- CoRh (space group C2/m): LDA net moment 0.88 μB per atom
- FeTe (space group Fm-3m): rSCAN (remark: not the ground state) density of states within about 0.2 eV of the Fermi level 1.925 states/eV per atom, mean Fermi velocity 2.146 10⁵ m/s, spin polarisation near the Fermi level -79.90 %, largest spin moment on one atom 2.995 μB [expt.: FeTe (P4/nmm): ordered moment 2 μB (for Fe, approximate, slightly off-stoichiometric)]
- tetragonal Co$_3$Fe$_{13}$ (space group P4/mmm), (001) plane strained biaxially by -3%: PBE spin polarisation near the Fermi level -3.51 %, largest spin moment on one atom 2.583 μB, energy relative to the unstrained cell 15.47 meV/atom, mean in-plane stress, positive in tension -7.231 GPa
- trigonal VZrS$_4$ (space group P$\bar{3}$m1): LDA (VWN) density of states within about 0.4 eV of the Fermi level 0.471 states/eV per atom, spin polarisation near the Fermi level 51.25 %, largest spin moment on one atom 0.977 μB
- orthorhombic ordered Hf$_{0.4}$Zr$_{0.2}$Ti$_{0.4}$N (space group Imm2): PET-OMAD-S (machine-learned potential) shear modulus (Hill average) 141.7 GPa, Young's modulus (Hill average) 357.1 GPa, Poisson's ratio (Hill average) 0.260, longitudinal speed of sound in a polycrystal 6.765 km/s, transverse speed of sound in a polycrystal 3.854 km/s, elastic Debye temperature 579.0 K
- rhombohedral Al$_2$Cu$_3$Rh$_3$ (space group R$\bar{3}$m): PBE volume 13.6 Å³ per atom
- InGaAl2O6 (space group R3): PBE hole mass (harmonic mean over directions) 1.899 m_e
- NaBiTeSe (space group P3m1), P3m1 order with 67% unlike pairs: MACE-MPA-0 (machine-learned potential) volume 39.6 Å³ per atom
- tetragonal ordered Zr$_{0.25}$Ti$_{0.75}$O$_2$ (space group P$\bar{4}$m2), (110) plane strained biaxially by -1.2%: r2SCAN mean electron mass 0.71 electron masses
- inverse perovskite AlTi$_3$N, uniaxially strained by +3% along [110]: LDA (remark: without LO-TO splitting) top optical phonon 705 cm⁻¹
- perovskite FeTiO$_3$, (100) plane strained biaxially by -1%: SevenNet-l3i5 (machine-learned potential) (remark: not the ground state) volume 10.2 Å³ per atom [expt.: unstrained FeTiO3 (R-3): volume 10.53 Å³/atom (diffraction)]
- orthorhombic ordered Al$_{0.5}$Ga$_{0.5}$As$_{0.5}$P$_{0.5}$ (space group Pmm2), (010) plane strained biaxially by +1.2%: PBE computed smallest direct gap 1.311 eV
- Zr18Ni2Ge3Si (space group Pmmm): PBE energy of formation -0.29 eV per atom
- orthorhombic SiSe$_2$ (space group Ibam): LDA (remark: doubtful: it relaxed to a cell whose proportions differ from the given one's by over 8%) mean electron mass 0.46 electron masses
- trigonal PbGeSi$_6$ (space group P3m1): PET-MAD-S 1.6 (machine-learned potential) energy of formation 0.20 eV per atom
- antiperovskite SnCa$_3$O, uniaxially strained by +2.25% along [001]: RPBE+D3 uniaxial stress, positive in tension 1.815 GPa
- monoclinic BiSb$_3$SeTe$_5$ (space group Cm): PET-MAD-S 1.6+D3(BJ) (machine-learned potential) volume 32.4 Å³ per atom
- V2CO (space group R-3m), at 6 GPa: PBEsol lattice constant a 2.905 Å, lattice constant c 14.48 Å, density 6.115 g/cm³, mean distance to the nearest neighbour 2.020 Å, shortest distance from V to its first shell of neighbours 1.969 Å, longest distance from V to its first shell of neighbours 2.174 Å
- Li3Pb (space group Fm-3m): PBEsol lowest optical phonon at the zone centre (negative if imaginary) 199.3 cm⁻¹
- B2 VRu (space group Pm-3m), -2% biaxial strain in the (001) plane: LDA (remark: doubtful) mean in-plane stress, positive in tension -4.588 GPa
- LaZn2 (space group Imma), at 6 GPa: r2SCAN volume 19.8 Å³ per atom [expt.: LaZn2 (Imma) at ambient pressure: volume 23.00 Å³/atom (diffraction)]
- cubic ordered Ba$_{0.5}$Sr$_{0.5}$ZrO$_3$ (space group Fm$\bar{3}$m): LDA mean electron mass 0.47 electron masses
- trigonal NiBr$_2$ (space group P$\bar{3}$m1): LDA largest spin moment on one atom 1.316 μB, shear modulus (Hill average) 16.08 GPa, Young's modulus (Hill average) 41.07 GPa, elastic constant C11 100.2 GPa, elastic constant C12 30.76 GPa, elastic constant C13 12.27 GPa [expt.: NiBr2 (R-3m): ordered moment 2 μB (for Ni)]
- orthorhombic GeF$_2$ (space group P2$_1$2$_1$2$_1$), (100) plane strained biaxially by +0.5%: rev-vdW-DF2 lattice constant a 4.541 Å, lattice constant b 5.219 Å, lattice constant c 7.997 Å, density 3.877 g/cm³, mean distance to the nearest neighbour 1.907 Å, shortest distance from F to its first shell of neighbours 1.900 Å [expt.: GeF2 (P212121): a = 4.682, b = 5.158, c = 8.312 Å (diffraction, on the paper's own axes); unstrained GeF2 (orthorhombic, P212121): density 3.64 g/cm³ (298 K)]
- CdZnSSe (space group P3m1), -2% biaxial strain in the (0001) plane: PBEsol strain normal to the (0001) plane 1.460 %
- trigonal InSc$_2$N$_3$ (space group P$\bar{3}$m1), uniaxially strained by +2% along [0001]: r²SCAN+D3(BJ) mean electronic relative permittivity 8.444, long-wavelength refractive index (mean over directions) 2.906, birefringence (extraordinary less ordinary index) -0.009
- tetragonal Sn$_6$Y$_3$N$_{11}$ (space group P4bm): PBE (remark: doubtful: it includes the strain energy of another functional's geometry) energy of formation -0.08 eV per atom
- orthorhombic ordered InP$_{0.375}$As$_{0.625}$ (space group Amm2), ordering with Amm2 symmetry, 42% of pairs unlike: GFN1-xTB (tight binding) volume 27.5 Å³ per atom
- trigonal GeSn$_2$ (space group P$\bar{3}$m1), external pressure of 3 GPa: PW91 density of states within about 0.2 eV of the Fermi level 0.080 states/eV per atom
- rhombohedral ordered LiCl$_{0.5}$Br$_{0.5}$ (space group R$\bar{3}$m), shear strain of +0.75% between the [1$\bar{1}$00] and [0001] directions: GW (G0W0 from PBE) computed smallest direct gap 7.355 eV
- sinoite (Si$_2$N$_2$O), external pressure of 15 GPa: PBE volume 10.6 Å³ per atom [expt.: Si2N2O (Cmc21) at ambient pressure: volume 11.82 Å³/atom (diffraction)]
- trigonal Nb$_2$C (space group P$\bar{3}$m1): PBE density of states within about 0.2 eV of the Fermi level 0.485 states/eV per atom